DFT results

crystal  space group  case  method  remark  result  expt.
TlMgGaI2Br4  C2, No. 5  constrained to the TlMgInI2Br4 lattice  r2SCAN  without LO-TO splitting  highest zone-center phonon frequency 228 cm⁻¹  -
LaPdAgGa2 intermetallic  I-4m2, No. 119  -  HSE06  doubtful: it relaxed to a cell whose proportions differ from the given one's by over 8%  volume 21 Å³ per atom  -
SiO2  C2221  +3% uniaxial strain along [001]  r2SCAN  without LO-TO splitting  highest zone-center phonon frequency 1253 cm⁻¹  unstrained SiO2 (P42/mnm): highest zone-centre phonon = 966.2 cm⁻¹ (Raman)
Li2BaGeO4  I-42m, No. 121  -  r2SCAN  -  volume 13 Å³ per atom  -
CsKH2Cl4  I422  -  r2SCANh  -  computed band gap 6.7 eV  -
ZrOsIrAl intermetallic  F-43m, No. 216  -  RPA@r2SCAN  -  formation energy -0.8 eV per atom  -
TiTa2W5 intermetallic  I4/mmm, No. 139  -  EAM (force field)  -  volume 16 Å³ per atom  -
chalcopyrite CuGaTe2  -  uniaxial strain ∥ [100]: +3%, transverse dimensions constant  SCAN  -  computed smallest direct gap 0.340 eV  unstrained CuGaTe2 (chalcopyrite, I-42d): band gap = 1.23 eV
zinc-blende InSb  F-43m, No. 216  -  HSE06  -  computed band gap 0.3 eV  band gap = 0.17 eV (zincblende, 300 K)
Rb3Bi3Te2SSe3  Cm, No. 8  -  PBEsol  doubtful  static dielectric constant 32  -
Ga3AlN2As2  Cm, No. 8  constrained to the Ga3AlN2P2 lattice  r2SCAN  -  computed band gap 0.0 eV  -
SnZn4Se4Te  R3m, No. 160  -  HSE06  doubtful: it includes the strain energy of another functional's geometry  formation energy -0.5 eV per atom  -
CaAu2Si  R-3m  -  r2SCAN  -  density 9.121 g/cm³; mean distance to the nearest neighbour 2.728 Å; lattice constant a 4.322 Å; lattice constant c 15.60 Å; mean distance from the Au site to its 6 nearest neighbours 2.732 Å  -
NiAs-type ScTe  P63/mmc  +1% uniaxial strain along [1-100]  LDA  -  volume 24 Å³ per atom  -
VCuAl intermetallic  I4mm, No. 107  -  PET-OMAD-S (machine-learned potential)  -  elastic constant C44 128.2 GPa; Poisson's ratio (Hill average) 0.293; longitudinal speed of sound in a polycrystal 6.371 km/s; transverse speed of sound in a polycrystal 3.449 km/s; elastic Debye temperature 488.5 K  -
BaCaAu2Ag2 intermetallic  P-3m1, No. 164  pressurized to 4 GPa  MS-B86bl  -  density of states within about 0.2 eV of the Fermi level 0.299 states/eV per atom  -
Ti4MoWAl6  C2/m  +1.6% uniaxial strain along [010], other dimensions held  EAM (force field)  -  energy relative to the unstrained cell 1.106 meV/atom; uniaxial stress, positive in tension 1.291 GPa  -
MnRh2Sn intermetallic  I4/mmm, No. 139  -  MS0  -  formation energy -0.6 eV per atom  -
aluminum indium selenide (Al3InSe4)  Pm-3m, No. 221  -  r2SCAN  -  density 4.913 g/cm³; mean distance to the nearest neighbour 2.786 Å; lattice constant a 5.571 Å; mean distance from In to its 6 nearest neighbours 2.786 Å; mean distance from Al to its 6 nearest neighbours 2.786 Å  -
calcium gold silicide (CaAuSi)  P4/nmm, No. 129  -  r2SCAN  -  density 6.773 g/cm³; mean distance to the nearest neighbour 2.792 Å; lattice constant a 4.332 Å; lattice constant c 6.928 Å; mean distance from the Au site to its 4 nearest neighbours 2.623 Å  -
TiRh2 intermetallic  Cmmm, No. 65  -  PBEsol  -  resistivity at 300 K 18 μΩ cm  -
1T-VTe2  P-3m1  -1.5% biaxial strain in the (0001) plane  HSE06+D3(BJ)  -  volume 24 Å³ per atom  unstrained VTe2 (C2/m): volume = 24.47 Å³/atom (diffraction)
lanthanum yttrium oxide (LaYO3)  P-3m1, No. 164  -  HSE06+BSE  -  refractive index at 589 nm with excitons 2.159  -
potassium rubidium bismuth fluoride (KRb2BiF6)  R3, No. 146  -  PBEsol  -  volume 22 Å³ per atom  KRb2BiF6 (Fm-3m): volume = 20.56 Å³/atom (diffraction)
ruthenium oxide (Ru2O3)  R-3c, No. 167  -  r2SCAN  -  formation energy -0.9 eV per atom  -
chalcopyrite ZnSnP2  I-42d  -  PBEsol on HSE06 bands + SOC  -  electron mobility at 300 K (mean over directions) 3973 cm²/(V s); electron mobility at 300 K (in the basal plane) 4093 cm²/(V s); electron mobility at 300 K (along c) 3732 cm²/(V s); hole mobility at 300 K (mean over directions) 246.8 cm²/(V s); hole mobility at 300 K (in the basal plane) 250.3 cm²/(V s); hole mobility at 300 K (along c) 239.8 cm²/(V s)  hole mobility = 55 cm²/(V s) (chalcopyrite), hole mobility = 55 cm²/(V s) (295 K)
AgCuAl6 intermetallic  Cmmm, No. 65  -  rSCAN  -  density of states within about 0.2 eV of the Fermi level 0.285 states/eV per atom  -
RhPt2Zn  Cmmm  -3% biaxial strain in the (001) plane  OFR2  -  density of states within about 0.2 eV of the Fermi level 0.785 states/eV per atom; mean Fermi velocity 4.813 10⁵ m/s; energy relative to the unstrained cell 35.70 meV/atom; mean in-plane stress, positive in tension -12.73 GPa  -
cadmium hafnium oxide (CdHfO3)  R-3, No. 148  -  r2SCAN50  -  computed band gap 7.9 eV  -
Al2CS  I-42d, No. 122  -  optB88-vdW  -  volume 15 Å³ per atom  -
Zr3Cd intermetallic  Pm-3m, No. 221  -  HISS  -  computed band gap 0.0 eV  -
wurtzite InP  -  -  PBEsol  -  volume 25 Å³ per atom  InP (F-43m): volume = 25.03 Å³/atom (diffraction)